Computed values

When CuAu-type NiPt is calculated with TM, the density of electronic states g(E) within roughly 0.2 eV on either side of the Fermi level is 1.128 states/eV per atom, the average electron speed at the Fermi level is 3.775 10⁵ m/s, the spin polarisation of the electronic states near the Fermi level is -49.18 % and the maximum spin magnetic moment on a single atom is 0.751 μB. Experiment gives Ni0.5Pt0.5 (alloy, Fm-3m) an ordered moment of 0.28 μB (for Ni, magnetic diffuse neutron scattering). We ran DFT (r2SCAN) on La₃SbBiAs (C2/c, no. 15) (external pressure of 0.5 GPa) and found that its lowest q = 0 optical phonon frequency ν_opt (minus sign if imaginary) is 65.70 1/cm. We ran B3LYP on MgCd₃Hg₂S₆ (P3m1, no. 156) (+1.6% [11-20] uniaxial strain) and found that its calculated electronic band gap is 1.46 eV. When Ga5AlN2P4 (P3m1) (-0.8% biaxial strain in the (11-20) plane) is calculated with DFT (PBEsol) (remark: without LO-TO splitting), the highest Γ-point phonon frequency is 627 1/cm. When Zr₂Ag₃Ge (Pmm2, no. 25) is calculated with r2SCAN+SOC, the volume is 18.5 Å3/atom. We ran DFT-LDA on CoTeI (Pmmn) (+2.4% uniaxial strain along [100]) and found that its volume is 25.3 Å3/atom. When PtAu₂In (P4/mmm, no. 123) is calculated with DFT (PBEsol) (remark: doubtful), the basal-plane ρe-ph at 300 K is 15.01 μΩ cm, the 300 K lattice-scattering resistivity along c is 28.46 μΩ cm, the electron-phonon coupling constant λ is 0.572 and the average distance an electron travels between collisions at 300 K is 6.890 nm. When Cs₃RbPb₄I₁₂ (Pm, no. 6) is calculated with MACE-MPA-0 (machine-learned potential), the volume is 48.1 Å3/atom. When Ni₂ScGe₂ (I4/mmm, no. 139) is calculated with DFT (r2SCAN), the density is 6.879 g cm⁻³, the ⟨dNN⟩ is 2.449 Å, the cell parameter a is 3.883 Å, the c-axis length is 9.849 Å and the ⟨d⟩ from the Sc site to its 16 NNs is 3.068 Å. When Sb₂SnSe₅ (P1, no. 1) is calculated with TM (remark: doubtful: it includes the strain energy of another functional's geometry), the E_f is -0.21 eV per atom. We ran rVV10 on SiSe₂F₅ (C2/m, no. 12) (+2.25% [100]/[010] shear strain) and found that its density of electronic states g(E) within roughly 0.2 eV on either side of the Fermi level is 0.137 states/eV per atom, its strain energy per atom is 0.754 meV per atom and its σ_shear is 0.664 GPa. We ran hybrid DFT (HSE06) on YNiMnZn (R3m, no. 160) and found that its volume is 18.5 Å3/atom. When rocksalt ZrN (biaxially strained by -2.4% in the (111) plane) is calculated with GW (G₀W₀@PBEsol), the density of electronic states g(E) within roughly 0.2 eV on either side of the Fermi level is 0.305 states/eV per atom and the average electron speed at the Fermi level is 10.52 10⁵ m/s. When ordered Sn₀.₅Ge₁.₅C (Cm, no. 8) is calculated with HSE12s, the volume is 16.2 Å3/atom. We ran rVV10 on Sn₂PtSe₆ (P-31m, no. 162) (biaxially strained by +1.5% in the (0001) plane) and found that its lowest q = 0 optical phonon frequency ν_opt (minus sign if imaginary) is 54.73 1/cm. When Lu₂Ru₃Pt (R-3m, no. 166) (lattice parameters set to La₂Ru₃Pt values) is calculated with DFT (PBEsol), the density of electronic states g(E) within roughly 0.2 eV on either side of the Fermi level is 0.858 states/eV per atom. When Ca₂AuZn₃ (Cm, no. 8) is calculated with PET-OMat-S (machine-learned potential), the volume is 21.6 Å3/atom. We ran SCAN+rVV10 on SrCaC₂O₆ (R-3, no. 148) and found that its volume is 13.1 Å3/atom. In the lab, SrCaC2O6 (Pmc21) shows a volume of 12.24 Å³/atom (diffraction). When Hf3Sn (Pm-3n) is calculated with mBEEF, the density of electronic states g(E) within roughly 0.4 eV on either side of the Fermi level is 1.064 states/eV per atom. When Sc₆AlN₇ (R-3, no. 148) is calculated with PET-OMat-S (machine-learned potential), the volume is 11.1 Å3/atom. When perovskite KZnF3 (Pm-3m) is calculated with DFT (PBEsol) (remark: doubtful), the reciprocal of the direction-averaged inverse hole effective mass is 1.085 mₑ. When YMnCo₄ (F-43m, no. 216) is calculated with DFT (PBEsol), the E_f is -0.04 eV per atom. When stannite-type Cu₂HgSnSe₄ is calculated with DFT (PBEsol), the E_f is -0.26 eV per atom. We ran DFT (r2SCAN) on Zr₄NiSi (I422, no. 97) and found that its basal-plane ρe-ph at 300 K is 119.5 μΩ cm, its 300 K lattice-scattering resistivity along c is 74.73 μΩ cm, its electron-phonon coupling constant λ is 0.718 and its average distance an electron travels between collisions at 300 K is 1.778 nm.